According to DFT (PBEsol), Mn3SnC (space group Pm-3m) has a total magnetic moment per atom of 0.60 μB per atom. Measurements on it find a saturation moment per atom of 0.234 μB (cubic antiperovskite, powder, 5 K, SQUID magnetization). According to r²SCAN+D3(BJ)-ATM, HfTa2Nb2N5 (space group I4mm) (I4mm order with 40% unlike pairs) has a D(E) averaged from about 0.4 eV below to about 0.4 eV above EF of 0.326 states/eV per atom. According to DFT (LDA), rhombohedral Ga7PAs5Sb (space group R3m) has a formation energy per atom of -0.29 eV atom⁻¹. According to rigid-ion Morse (force field), rhombohedral MgZnSn2O6 (space group R3) (at 2 GPa) has a V/N of 11.2 Å^3/atom. At the SevenNet-l3i5 (machine-learned potential) level, orthorhombic Ni6GeSi5 (space group Pmm2) (remark: doubtful: it relaxed to a cell whose proportions differ from the given one's by over 8%) shows a V/N of 12.0 Å^3/atom. At the MACE-MPA-0 (machine-learned potential) level, hexagonal WNbCo6 (space group P-6m2) shows a compression modulus of 249 GPa. According to DFT (r2SCAN), SnZnO2 (space group P3m1) (remark: doubtful: it includes the strain energy of another functional's geometry) has a formation energy per atom of -1.22 eV atom⁻¹. According to DFT (PBEsol), a freestanding sheet of GeBi2Te4 (-0.5% uniaxial strain in its plane, at right angles to a shortest lattice vector) (remark: doubtful) has an ionisation energy of 4.67 eV. According to DFT (PBE), GaAl2B2N5 (space group R3m) has an elastic stiffness coefficient c13 of 91.67 GPa, an elastic stiffness coefficient c33 of 592.3 GPa, an elastic stiffness coefficient c44 of 106.4 GPa, a Voigt-Reuss-Hill Poisson ratio ν_VRH of 0.302, a calculated Vickers hardness (empirical relation) of 15.50 GPa and a longitudinal acoustic velocity (polycrystalline average) of 9.543 km/s. According to DFT (PBE), monoclinic Ga4AlAsSb4 (space group Cm) has an avg. NN distance at the As site (4 neighbors) of 2.540 Å. According to DFT (r2SCAN), rhombohedral potassium iodate (started as R3) has a V/N of 17.6 Å^3/atom. In the lab, KIO3 (P1) shows a volume of 17.76 Å³/atom (diffraction). According to DFT (r2SCAN), orthorhombic LiLaCdP2 (space group Pmmm) (at 5 GPa) has a D(E) averaged from about 0.2 eV below to about 0.2 eV above EF of 0.185 states/eV per atom.